Computed values

Compound  Symmetry  Case  Theory  Remark  Result  lab value
Hg₂Pb₃MgTe₆  C2  -  hybrid DFT (HSE06)  -  calculated minimum direct band gap 1.617 eV  -
Pt₂SnS₃Se₃  P3m1  biaxial ε∥ = -0.8%, (0001) plane  GW (G0W0@PBEsol)  -  calculated minimum direct band gap 1.626 eV  -
cotunnite HfO₂  -  biaxial ε∥ = -3%, (001) plane  hybrid DFT (HSE06)  -  calculated minimum direct band gap 4.838 eV  unstrained HfO2 (monoclinic, P21/c): smallest direct gap 5.61 eV (powder, 300 K, diffuse reflectance)
C₈H₁₂O₄  P1̄  under 4 GPa  HSE06+D3(BJ)  -  calculated minimum direct band gap 4.956 eV; directional harmonic mean hole mass ⟨1/mh*⟩⁻¹ 1.931 m_0  -
TaLu₂LaO₇  Cmcm  biaxial ε∥ = +1.5%, (001) plane  hybrid DFT (HSE06)  -  calculated minimum direct band gap 5.283 eV; median optical transition energy 10.39 eV  -
TaBiSe₄  Pnna  -  B1WC  -  calculated minimum direct band gap 0.508 eV  -
As₂O₃  R3m  ε_[11̄00] = -3%, uniaxial  GLLB-SC  -  calculated minimum direct band gap 5.550 eV  unstrained As2O3 (monoclinic, P21/c): band gap 4.0 eV
Pb₃BeTe₃S  R3m  -  DFT (LDA)  -  calculated minimum direct band gap 0.904 eV  -
N₂S₃O₂  C2/c  -  DFT (LDA)  -  calculated minimum direct band gap 1.567 eV  -
rhombohedral BiAgSe₂  R3̄m  -  DFT (LDA)  doubtful: the gap is so narrow that the bands may be crossed or inverted  calculated minimum direct band gap 0.864 eV  -
ScAgO2  P63/mmc  on the lattice of LuAgO2  hybrid DFT (HSE06)  -  calculated minimum direct band gap 3.966 eV; shear modulus (VRH average) 40.45 GPa; Young's modulus (Voigt–Reuss–Hill average) 102.8 GPa; C11 131.4 GPa; C12 31.89 GPa; C13 35.27 GPa  -
AuCl₃  P2₁/c  ε_[100] = -1%, uniaxial  evGW0@r²SCAN  -  calculated minimum direct band gap 4.109 eV  -
scheelite SrWO4  I41/a  -1.5% uniaxial strain along [110]  hybrid DFT (HSE06)  -  calculated minimum direct band gap 6.066 eV; strain energy 1.206 meV atom⁻¹; uniaxial stress (+ tensile, − compressive) -1.586 GPa  -
Al₂TeO₆  P3̄1m  biaxial ε∥ = -3%, (112̄0) plane  HLE16  -  calculated minimum direct band gap 2.163 eV  -
LuKTe₄  P4/nbm  -  hybrid DFT (HSE06)  -  calculated minimum direct band gap 1.469 eV  -
Mg2ZnSe2Te  I-4m2  +1.12% shear strain between [100] and [001]  DFT (r2SCAN)  -  calculated minimum direct band gap 2.228 eV  -
C₁₈H₁₀Cl₂O₂S₂  P1̄  under 4.5 GPa  evGW0@r²SCAN  -  calculated minimum direct band gap 2.684 eV  C18H10Cl2O2S2 (P-1) at ambient pressure: optical gap 2.08 eV (295 K, optical spectroscopy)
C₆H₁₆O₁₄  P1̄  under biaxial strain of -1.5% in the (001) plane, other dimensions fixed  rVV10  -  calculated minimum direct band gap 5.131 eV  -
Bi2TeO6  Cmce  -  hybrid DFT (HSE06)  -  calculated minimum direct band gap 2.815 eV  -
ordered Sc₂S₁.₅Te₁.₅  Cm  -  B3LYP  -  calculated minimum direct band gap 1.445 eV  -
Cs2K4I5Br  Amm2  +5.4% shear strain between [001] and [010]  hybrid DFT (HSE06)  -  calculated minimum direct band gap 4.748 eV; directional harmonic mean hole mass ⟨1/mh*⟩⁻¹ 1.230 m_0; strain energy 1.273 meV atom⁻¹; tangential stress 0.167 GPa  -
Ag₂CdC₂O₆  P3̄  -  hybrid DFT (HSE06)  -  calculated minimum direct band gap 4.227 eV  -
ZrS3  P21/m  -0.75% uniaxial strain along [001]  SCAN0  -  calculated minimum direct band gap 2.998 eV  unstrained ZrS3 (ZrSe3 type, P21/m): smallest direct gap 2.57 eV (single crystal, E perpendicular to b, optical absorption)
Rb2CuAuI6  I4/mmm  -  DFT (r2SCAN)  -  calculated minimum direct band gap 0.748 eV  -